Computed values

1. YCu3S3 (R-3): r²SCAN B0 84 GPa
2. Ir2YGe2 (P4/nmm): r²SCAN calculated density 11.59 g/cm^3, ΔE vs. competing phases 8 meV per atom, cohesive energy of the solid 6.06 eV per atom, electronic density of states at the Fermi level N(EF) 0.45 per eV per atom
3. In2HgSe2 (P-6m2): r²SCAN rigidity modulus 9 GPa, tensile modulus 23 GPa
4. Ba3MgTe2S3 (P63/m): HSE theoretical band gap Eg 0.69 eV
5. Zr4BN (Imma): r²SCAN B0 125 GPa
6. Cs2HgZn2SiTe6 (C2/c), temperature: 300: r2SCAN+rVV10 κL along c at 300 K (r2SCAN-BTE) 0.24 W/(m·K)
7. SiO2 (Cc): GGA-PBEsol volume 15.3 Å³/atom; vs experimental value: volume = 14.74 Å³/atom (diffraction)
8. PbSe4 (P21): HSE polar optical phonon scattering rate (lower of the electron and hole values) 68.0 per ps